Calculated properties

La2Be2O5 [C2/c] by HSE06 -> calculated Eg (direct) 5.70 eV
LuY9Co8Al6 [Pm] by r2SCAN -> average volume per atom 19.5 Å3/atom
NiRu3Sb8 [P2/m] by r2SCAN (remark: the magnetic order is undecided) -> site magnetic moment (max.) 0.26 μ_B, μ_0M_s 0.03 T, magnitude of the spin polarization at the Fermi level 44 %
TlSe2 [I4/mcm], (112) surface, slab: large by r2SCAN -> ΔE_COOH* (r2SCAN) -0.36 eV, adsorption energy of COOH relative to that of HCOO at the r²SCAN level 0.08 eV
(211) Ti3TaIr2O surface [Fd-3m] by r2SCAN -> specific surface energy 2.44 J m⁻²
(0001) CsHfW2Si6N12 surface [P-62m], slab: large by learned potential, on a structure that it relaxed and DFT didn't -> O adsorption energy from a machine-learned potential (geometry optimized with that potential, not DFT) 0.11 eV
InP3 [R-3m] by r²SCAN+rVV10 -> magnetic moment per atom 0.00 μB/atom
Si8O17 [Imm2] by r2SCAN -> mass per unit volume 1.83 g/cc, decomposition energy ΔEd (compound minus competing phases) 38 meV per atom, cohesive energy Ec 6.29 eV atom⁻¹
Zr2O2SeS [P4/nmm] by r²SCAN+rVV10 -> formation enthalpy -2.75 eV atom⁻¹
(100) ZnGa2TeSe3 surface [P1] by r²SCAN+rVV10 (remark: may be polar) -> specific surface energy 0.57 J m⁻²
ordered Mg0.5Cd0.5Te [P-3m1] by r²SCAN+rVV10 -> average volume per atom 27.0 Å3/atom
CsAsSe2 [C2/c] by r2SCAN -> mass per unit volume 4.00 g/cc, decomposition energy ΔEd (compound minus competing phases) -7 meV per atom, cohesive energy Ec 2.91 eV atom⁻¹
Sr2HfGeO6 [I4/m] by r2SCAN -> mass per unit volume 7.06 g/cc, decomposition energy ΔEd (compound minus competing phases) 7 meV per atom, cohesive energy Ec 6.17 eV atom⁻¹
FeSn2 [I4/mcm] by r2SCAN -> formation enthalpy 0.12 eV atom⁻¹
(110) Rh3Cd2P surface [P4_132] by RPBE (remark: on (110), O next to Cd and Rh, H to Rh) -> RPBE energy of H2O fragments coadsorbed on neighboring sites -0.21 eV
Ba2AsF [I-42d] by HSE06+D3 -> calculated electronic band gap 1.34 eV
Co8Ge [I4/mmm] by r2SCAN -> mass per unit volume 9.00 g/cc, decomposition energy ΔEd (compound minus competing phases) 48 meV per atom, cohesive energy Ec 4.61 eV atom⁻¹, N(EF) 0.63 per eV per atom
PbO [R-3] by SCAN -> average volume per atom 23.5 Å3/atom [experiment: PbO (P4/nmm): volume = 19.83 Å³/atom (295 K, diffraction)]
(20-21) LiBa3SiTe4I3 surface [P6_3] by r2SCAN -> specific surface energy 0.30 J m⁻²
Sr2La3Ge3 [P6_3/mcm] by r²SCAN+rVV10 (remark: the magnetic order is undecided) -> magnetic moment per atom 0.12 μB/atom
ThHfO4 [I4_1/a] by HSE06 -> calculated electronic band gap 6.54 eV
HfTiCu [P6_3/mmc] by r2SCAN -> calculated electronic band gap 0.00 eV
Ni12Si3Sb [Im-3m] by PBEsol -> mass per unit volume 8.68 g/cc, decomposition energy ΔEd (compound minus competing phases) 17 meV per atom, N(EF) 0.26 per eV per atom
ordered Na0.875Li0.125 [P4/nmm] by r2SCAN -> bulk elastic modulus 8 GPa